Calculated properties

We ran DFT-r2SCAN on Cs₂KYBr₆ (space group Fm3̄m, cubic) ((001) in-plane biaxial strain of +2.4%) and found that its average volume per atom is 42 A^3/atom.
When Fe3Co3Pt2 (space group Fmmm) (-1.5% biaxial strain in the (010) plane) is calculated with EAM (force field), the average volume per atom is 12 A^3/atom.
We ran DFT-HSE06 on Mg₃Rh₄Ga (space group P4/mmm, tetragonal) and found that its average volume per atom is 14 A^3/atom.
When Zr₃PtNiZnAl₃ (space group P6̄, hexagonal) is calculated with mBEEF, the average volume per atom is 17 A^3/atom.
When LiMnAs (space group P4/nmm, tetragonal) is calculated with DFT-r2SCAN (remark: not the ground state; doubtful: it relaxed to a cell whose proportions differ from the given one's by over 8%), the average volume per atom is 19 A^3/atom.
When Pb₄Cu₄TeSSe₄ (space group P1̄, triclinic) ((100) in-plane biaxial strain of +1.2%) is calculated with DFT-r2SCAN, the average volume per atom is 24 A^3/atom.
When C₂H₈ClN₅O (space group P1̄, triclinic) is calculated with rVV10, the average volume per atom is 9 A^3/atom. As measured, it has a volume of 9.67 Å³/atom (120 K, diffraction).
We ran DFT-PBEsol on V₂CoIrSi₂ (space group P4̄m2, tetragonal) (+2% uniaxial strain parallel to [110]) and found that its average volume per atom is 14 A^3/atom.
When Cd₂PtSn (space group Cmc2₁, orthorhombic) is calculated with DFT-PBEsol, the average volume per atom is 20 A^3/atom.
We ran DFT (LDA) on SrAg4Zn (space group P-6m2) (+2% biaxial strain in the (0001) plane) and found that its average volume per atom is 20 A^3/atom.
When GdGa₂ (space group P6/mmm, hexagonal) (+3% uniaxial strain parallel to [11̄00]) is calculated with DFT-r2SCAN, the average volume per atom is 22 A^3/atom. In experiments on unstrained GdGa2 (P6/mmm), the volume is 21.30 Å³/atom (diffraction).
When Ga₂SeS (space group P3̄m1, trigonal) is calculated with PET-OMAD-S+D3(BJ) (machine-learned potential), the average volume per atom is 22 A^3/atom.
We ran DFT-r2SCAN on Ag₂GeSiTe₄ (space group Fmm2, orthorhombic) and found that its average volume per atom is 31 A^3/atom.
We ran DFT-PBEsol on SrCaMgAl₇ (space group P4̄m2, tetragonal) and found that its average volume per atom is 22 A^3/atom.
We ran DFT-PBEsol on Nb₂FeNi₉ (space group P4/mmm, tetragonal) and found that its average volume per atom is 12 A^3/atom.
When anatase TiO2 (space group I41/amd) (-0.5% uniaxial strain along [100]) is calculated with DFT-r2SCAN, the average volume per atom is 11 A^3/atom. Measurements on unstrained TiO2 (I41/amd) find a volume of 11.37 Å³/atom (298 K, diffraction).
When InB5AsSb5 (space group P3m1) is calculated with DFT-r2SCAN, the average volume per atom is 20 A^3/atom.
We ran r2SCAN+D3(BJ) on InGeP (space group P3m1, trigonal) ((0001) in-plane biaxial strain of +1.5%) and found that its average volume per atom is 25 A^3/atom.
When cubic NiO ((001) in-plane biaxial strain of +0.8%) is calculated with DFT-PBEsol (remark: not the ground state; doubtful), the average volume per atom is 9 A^3/atom. As measured, unstrained NiO (Fm-3m) has a volume of 9.08 Å³/atom (diffraction).
We ran DFT-PBEsol on Hf2PdSi2 (space group P4/mbm) and found that its average volume per atom is 16 A^3/atom.
We ran MACE-MPA-0 (machine-learned potential) on KHgN₃O₆ (space group R3, rhombohedral) and found that its average volume per atom is 16 A^3/atom.
We ran rVV10 on C₆H₈Cl₂N₂Pd (space group P2/c, monoclinic) ((010) in-plane biaxial strain of -1%) and found that its average volume per atom is 11 A^3/atom. Experiment gives unstrained C6H8Cl2N2Pd (P2/c) a volume of 11.60 Å³/atom (296 K, diffraction).
We ran r2SCAN+SOC on Nb₃TiGe₂Sn₂ (space group P3m1, trigonal) and found that its average volume per atom is 20 A^3/atom.
When Sc₃Hf₂TiIr₆ (space group Cmmm, orthorhombic) is calculated with DFT-r2SCAN, the average volume per atom is 17 A^3/atom.
When MoPd₄Ag (space group Pmmm, orthorhombic) is calculated with optPBE-vdW, the average volume per atom is 16 A^3/atom.
When Ni₇Li₃ (space group C2/m, monoclinic) is calculated with PET-OMat-S (machine-learned potential), the average volume per atom is 11 A^3/atom.
We ran DFT-PBEsol on Cd₂HfZrN₄ (space group Cmmm, orthorhombic) and found that its average volume per atom is 12 A^3/atom.
We ran DFT-PBEsol on BaSnZr₂O₆ (space group Amm2, orthorhombic) and found that its average volume per atom is 15 A^3/atom.
When Mo₂VReTe₈ (space group Imm2, orthorhombic) ((010) in-plane biaxial strain of +2%) is calculated with r2SCAN+rVV10, the average volume per atom is 26 A^3/atom.
We ran DFT-PBEsol on Pt₃AuZn₄ (space group P4/mmm, tetragonal) (+1% uniaxial strain parallel to [100]) and found that its average volume per atom is 14 A^3/atom.
We ran DFT (LDA) on gamma-TiAl (space group P4/mmm) and found that its average volume per atom is 15 A^3/atom.
When Sn₇S₆Se (space group R3̄, rhombohedral) ((112̄0) in-plane biaxial strain of +0.75%) is calculated with DFT-r2SCAN, the average volume per atom is 25 A^3/atom.